Computed values

bismuth telluride, two-dimensional structure, +2% in-plane biaxial strain by PET-OMat-S+D3(BJ) (machine-learned potential) (remark: without LO-TO splitting) => highest zone-center phonon frequency 138 cm⁻¹
GaAl3N4 (P-43m), +1.6% biaxial strain in the (001) plane by PBEsol (remark: without LO-TO splitting) => highest zone-center phonon frequency 696 cm⁻¹
S1 Se2 Y2 (P-6m2) by PBEsol (remark: without LO-TO splitting) => highest zone-center phonon frequency 379 cm⁻¹
In1 Sb1 Se2 Te1, two-dimensional structure by PET-OMAD-S (machine-learned potential) (remark: without LO-TO splitting) => highest zone-center phonon frequency 193 cm⁻¹
Ni5Au2 (C2/m) by EAM (force field) (remark: without LO-TO splitting) => highest zone-center phonon frequency 232 cm⁻¹
2H-WSSe, +4.5% [1-100]/[11-20] shear strain by PET-MAD-S 1.6+D3(BJ) (machine-learned potential) (remark: without LO-TO splitting) => highest zone-center phonon frequency 413 cm⁻¹ [measured: WSSe (Janus 2H-type monolayer, P3m1): highest zone-centre phonon 420 cm⁻¹ (monolayer, 298 K, Raman)]
portlandite (CaH2O2), +3% biaxial strain parallel to (0001) by PBE+D3(BJ) (remark: without LO-TO splitting) => highest zone-center phonon frequency 3714 cm⁻¹ [measured: unstrained CaH2O2 (brucite type, P-3m1): highest zone-centre phonon 3645 cm⁻¹ (powder, infrared spectroscopy)]
LaY4N5 (R-3m) by PET-MAD-S 1.6 (machine-learned potential) (remark: without LO-TO splitting) => highest zone-center phonon frequency 549 cm⁻¹